Calculated properties

1. K2NiF4 [I4/mmm]: r2SCAN meta-GGA net magnetization 0.29 μB per atom
2. TiRuBi<sub>2</sub>O<sub>6</sub> [P4/mmm]: r2SCAN meta-GGA net magnetization 0.05 μB per atom
3. iron(II) chloride [C2/m], +1% [010] uniaxial strain: WC (remark: not the ground state) net magnetization 0.00 μB per atom [measured: unstrained FeCl2 (R-3m): saturation moment per atom 1.467 μB (single crystal, in a saturating field, 4.2 K, saturation magnetisation above the metamagnetic transition)]
4. Mo<sub>2</sub>V<sub>2</sub>S<sub>5</sub>Se<sub>3</sub> [P3m1], using the W<sub>2</sub>Mo<sub>2</sub>S<sub>5</sub>Se<sub>3</sub> cell parameters: PBE+D3(BJ) net magnetization 0.14 μB per atom
5. YFe2B2 [I4/mmm]: LDA (VWN) net magnetization 0.19 μB per atom
6. cupric fluoride [Pbca]: r2SCAN+rVV10 (remark: not the ground state) net magnetization 0.33 μB per atom
7. MnCo4Ni3 [P-4m2], +2% uniaxial strain along [001]: revTPSS net magnetization 1.50 μB per atom
8. NaMo2O4 [Fd-3m]: DFT (PBEsol) (remark: not the ground state) net magnetization 0.39 μB per atom
9. MoCrN<sub>2</sub> [R-3m], using the TiMoN<sub>2</sub> cell parameters: DFT (PBEsol) net magnetization 0.67 μB per atom
10. TaFeLaNaO<sub>6</sub> [F-43m]: DFT (PBEsol) (remark: doubtful) net magnetization 0.47 μB per atom
11. SnIn<sub>3</sub>Fe<sub>3</sub>Zr<sub>2</sub> [P6<sub>3</sub>/mcm]: DFT (PBE) net magnetization 0.69 μB per atom
12. Ni<sub>2</sub>CoO<sub>3</sub> [P-3m1]: DFT (PBE) net magnetization 1.10 μB per atom
13. AlTiY<sub>2</sub>O<sub>6</sub> [Fm-3m]: DFT (PBEsol) net magnetization 0.06 μB per atom
14. NiCuLuGe<sub>2</sub> [P4/nmm]: DFT (PBE) net magnetization 0.00 μB per atom
15. BiCeSe<sub>2</sub>Cl<sub>2</sub> [P4mm]: LDA (VWN) net magnetization 0.14 μB per atom
16. Ni [Fm-3m]: SCAN net magnetization 0.71 μB per atom [measured: saturation moment per atom 0.61 μB (fcc, 298 K)]
17. copper(I) chromite [C2/m]: PBE+U net magnetization 0.00 μB per atom
18. La<sub>3</sub>GdAsP<sub>7</sub> [Cc]: PBE+U net magnetization 0.58 μB per atom
19. CaCrCl5 [C2/c], spins alternating (001) planes: DFT (PBEsol) net magnetization 0.00 μB per atom
20. Sb<sub>2</sub>FeGaO<sub>6</sub> [R3], -1% biaxial strain parallel to (0001): DFT (PBEsol) net magnetization 0.50 μB per atom
21. hexagonal Laves phase Fe<sub>2</sub>Nb, ferromagnetic: DFT (PBE) net magnetization 0.74 μB per atom
22. TaZnNdPbO<sub>6</sub> [F-43m], P = 5 GPa: LAK net magnetization 0.32 μB per atom
23. Ni<sub>4</sub>Pt<sub>3</sub> [C2/m], AFM, alternating (010) planes: r2SCAN meta-GGA net magnetization 0.00 μB per atom
24. cubic LaCoO3 [Pm-3m], at 6 GPa: PW91 net magnetization 0.25 μB per atom [measured: LaCoO3 (phase not stated): saturation moment per atom 0.14 μB (epitaxial film under tensile strain)]
25. TaV2MoSe6 [R3], +2.25% biaxial strain in the (0001) plane, other dimensions held: revTPSS (remark: doubtful) net magnetization 0.30 μB per atom
26. PbRuFe<sub>2</sub> [Fm-3m]: DFT-LDA net magnetization 1.31 μB per atom
27. CuPF4 [Cmmm], at 12 GPa: PBE+D4 net magnetization 0.04 μB per atom
28. Pb<sub>3</sub>Cu<sub>2</sub>FeCa<sub>3</sub> [Imm2]: DFT (PBE) net magnetization 0.00 μB per atom
29. Cr<sub>2</sub>OSCl<sub>2</sub> [Pmm2], using the Cr<sub>2</sub>OSBr<sub>2</sub> cell parameters: rev-vdW-DF2 net magnetization 1.00 μB per atom
30. ordered CoSi<sub>0.5</sub>Ge<sub>0.5</sub> [P4/mmm]: LDA (VWN) net magnetization 0.24 μB per atom
31. RuCo [R-3m]: WC (remark: not the ground state; doubtful) net magnetization 0.28 μB per atom
32. VBiKO<sub>4</sub> [R-3]: r2SCAN meta-GGA net magnetization 0.00 μB per atom